Calculated properties

crystal; space group; system; observed; functional; volume [Å³ per atom]
NbSb2; C2/m, no. 12; -; volume = 22.25 Å³/atom (130 K, diffraction); GGA-PBEsol; 22.2
Cu2O; Pn-3m; -1.5% biaxial strain in the (001) plane; unstrained Cu2O (Pn-3m): volume = 12.97 Å³/atom (diffraction); GGA-PBEsol; 12.6
beta-HgS; F-43m; -; volume = 25.05 Å³/atom (diffraction); Stillinger-Weber (force field); 25.1
Al2PAs; R3m; -; -; GGA-PBEsol; 21.7
Hg2ZnSe3; P3m1, no. 156; -; -; DFT-LDA; 25.7
AgAuSn; I4/mmm; -; -; GGA-PBE; 20.8
TiVC2; R-3m; -; -; GGA-PBEsol; 9.3
CaTl3; Pm-3m, no. 221; -; volume = 27.54 Å³/atom (diffraction); DFT-LDA; 25.8
wurtzite BeO; P6_3mc, no. 186; -; volume = 6.90 Å³/atom (diffraction); RPBE; 7.2
cubic CdTe; -; ε_biax = +1% in the (001) plane; unstrained CdTe (F-43m): volume = 34.01 Å³/atom (diffraction); SCAN; 34.7
ZrHfC; R3m, no. 160; -; -; SevenNet-l3i5 (machine-learned potential); 17.5
4H-Ag; P63/mmc; started as P63/mmc; volume = 18.04 Å³/atom (diffraction); GGA-PBEsol; 16.7